Experimentally, unstrained HfO2 (P21/c) has a highest zone-centre phonon of 773 cm⁻¹ (Raman scattering). WC predicts that HfO2 (space group P42/nmc) (+2% biaxial strain in the (110) plane, other dimensions held) (remark: without LO-TO splitting) has a maximum zone-center phonon frequency (no LO-TO splitting) of 648 1/cm.

DFT (r2SCAN) predicts that cubic Ge₇C (space group P4̄3m) (remark: without LO-TO splitting) has a maximum zone-center phonon frequency (no LO-TO splitting) of 507 1/cm.

Measurements on GaSe (hexagonal layered, epsilon or beta polytype, P-6m2) find a highest zone-centre phonon of 308.5 cm⁻¹ (single crystal, Raman scattering). DFT (r2SCAN) gives tetragonal GaSe (space group I4/mcm) (remark: without LO-TO splitting) a maximum zone-center phonon frequency (no LO-TO splitting) of 285 1/cm.

MACE-MPA-0 (machine-learned potential) gives monoclinic Ti₃PtSi₄ (space group Pm) (remark: without LO-TO splitting) a maximum zone-center phonon frequency (no LO-TO splitting) of 357 1/cm.

PET-MAD-S 1.6 (machine-learned potential) gives monoclinic OsRuAs₄ (space group P2/m) (under uniaxial strain of +0.75% in the [001] direction) (remark: without LO-TO splitting) a maximum zone-center phonon frequency (no LO-TO splitting) of 311 1/cm.

EAM (force field) predicts that tetragonal W₆PtAl (space group P4̄m2) (remark: without LO-TO splitting) has a maximum zone-center phonon frequency (no LO-TO splitting) of 290 1/cm.

PET-OMat-S (machine-learned potential) predicts that Fe2CoNi (space group P4/mmm) (remark: without LO-TO splitting) has a maximum zone-center phonon frequency (no LO-TO splitting) of 252 1/cm.

PET-OMat-S (machine-learned potential) predicts that InGa4As2Sb3 (space group R3m) (remark: without LO-TO splitting) has a maximum zone-center phonon frequency (no LO-TO splitting) of 240 1/cm.

MACE-MPA-0 (machine-learned potential) predicts that orthorhombic InSbS₄ (space group Cmmm) (remark: without LO-TO splitting) has a maximum zone-center phonon frequency (no LO-TO splitting) of 311 1/cm.

RPBE gives GaAlSb2 (space group P-4m2) (-2% biaxial strain in the (001) plane) (remark: without LO-TO splitting) a maximum zone-center phonon frequency (no LO-TO splitting) of 322 1/cm.

MEAM (force field) gives trigonal MnFe₂Co (space group P3m1) (remark: without LO-TO splitting) a maximum zone-center phonon frequency (no LO-TO splitting) of 276 1/cm.

DFT-LDA gives orthorhombic In₃PSb₂ (space group Imm2) (remark: without LO-TO splitting) a maximum zone-center phonon frequency (no LO-TO splitting) of 311 1/cm.

DFT (PBEsol) gives orthorhombic Ga₂AlP₂As (space group Imm2) (remark: without LO-TO splitting) a maximum zone-center phonon frequency (no LO-TO splitting) of 427 1/cm.

PET-OMat-S (machine-learned potential) gives TaGe2 (space group I4/mmm) (+3% uniaxial strain along [100]) (remark: without LO-TO splitting) a maximum zone-center phonon frequency (no LO-TO splitting) of 207 1/cm.

DFT (r2SCAN) predicts that tetragonal ordered HgS₀.₅Te₀.₅ (space group P4/mmm) (in the Eu₂STe lattice) (remark: without LO-TO splitting) has a maximum zone-center phonon frequency (no LO-TO splitting) of 104 1/cm.

Measurements on Sn (diamond cubic (alpha-Sn), Fd-3m) find a highest zone-centre phonon of 198 cm⁻¹ (film, 300 K, Raman spectroscopy). GFN1-xTB (tight binding) predicts that diamond cubic Sn (remark: without LO-TO splitting) has a maximum zone-center phonon frequency (no LO-TO splitting) of 215 1/cm.

PET-OMat-S (machine-learned potential) gives hexagonal WSi (space group P6̄m2) (remark: without LO-TO splitting) a maximum zone-center phonon frequency (no LO-TO splitting) of 400 1/cm.

MACE-MPA-0 (machine-learned potential) predicts that Pb3HfTi2O9 (space group P4mm) (remark: without LO-TO splitting) has a maximum zone-center phonon frequency (no LO-TO splitting) of 877 1/cm.

optB88-vdW gives a sheet of WS2 (remark: without LO-TO splitting) a maximum zone-center phonon frequency (no LO-TO splitting) of 421 1/cm.

MACE-MPA-0 (machine-learned potential) predicts that CsCl-type LaHg (remark: without LO-TO splitting) has a maximum zone-center phonon frequency (no LO-TO splitting) of 72 1/cm.

As measured, unstrained MgO (rocksalt, Fm-3m) has a highest zone-centre phonon of 401 cm⁻¹ (powder, IR absorption). DFT (PBE) gives periclase (MgO) (under uniaxial strain of +1.5% in the [110] direction) (remark: without LO-TO splitting) a maximum zone-center phonon frequency (no LO-TO splitting) of 390 1/cm.

DFT-LDA predicts that rock-salt ZrN (space group Fm-3m) (remark: without LO-TO splitting) has a maximum zone-center phonon frequency (no LO-TO splitting) of 512 1/cm.

DFT (PBEsol) gives fluorite-type LaH2 (space group Fm-3m) (+1.5% uniaxial strain along [001]) (remark: without LO-TO splitting) a maximum zone-center phonon frequency (no LO-TO splitting) of 961 1/cm.

PBE+D3(BJ) gives trigonal HfSSe (space group P3m1) (ε_biax = -1% in the (0001) plane) (remark: without LO-TO splitting) a maximum zone-center phonon frequency (no LO-TO splitting) of 310 1/cm.

PET-OMat-S (machine-learned potential) gives hexagonal ZrNi₆Ge₃Si₃ (space group P6̄m2) (remark: without LO-TO splitting) a maximum zone-center phonon frequency (no LO-TO splitting) of 432 1/cm.

PET-OMat-S (machine-learned potential) predicts that tetragonal Ti₂AgIn (space group P4mm) (remark: without LO-TO splitting) has a maximum zone-center phonon frequency (no LO-TO splitting) of 272 1/cm.

PET-MAD-S 1.6 (machine-learned potential) gives hexagonal Au₄InGe (space group P6̄m2) (remark: without LO-TO splitting) a maximum zone-center phonon frequency (no LO-TO splitting) of 147 1/cm.

SevenNet-l3i5+D3(BJ) (machine-learned potential) gives WMoS2Se2 (space group Pm) (remark: without LO-TO splitting) a maximum zone-center phonon frequency (no LO-TO splitting) of 411 1/cm.

SevenNet-l3i5 (machine-learned potential) predicts that monoclinic ordered In₀.₅Ga₀.₅P₀.₆₂₅As₀.₃₇₅ (space group Cm) (remark: without LO-TO splitting) has a maximum zone-center phonon frequency (no LO-TO splitting) of 329 1/cm.

DFT-LDA predicts that romarchite (SnO) (ε_biax = -1.5% in the (001) plane) (remark: without LO-TO splitting) has a maximum zone-center phonon frequency (no LO-TO splitting) of 497 1/cm.

PET-OMAD-S (machine-learned potential) predicts that tetragonal ordered Ge₀.₅Sn₀.₂₅Si₀.₂₅N (space group I4̄) (remark: without LO-TO splitting) has a maximum zone-center phonon frequency (no LO-TO splitting) of 765 1/cm.

In the lab, Si0.5Ge0.5 (diamond-type random alloy, Fd-3m) shows a highest zone-centre phonon of 490 cm⁻¹ (film, 300 K, Raman scattering). GFN1-xTB (tight binding) gives trigonal ordered Si₀.₅Ge₀.₅ (space group P3m1) (ε_biax = +1.2% in the (0001) plane) (remark: without LO-TO splitting) a maximum zone-center phonon frequency (no LO-TO splitting) of 414 1/cm.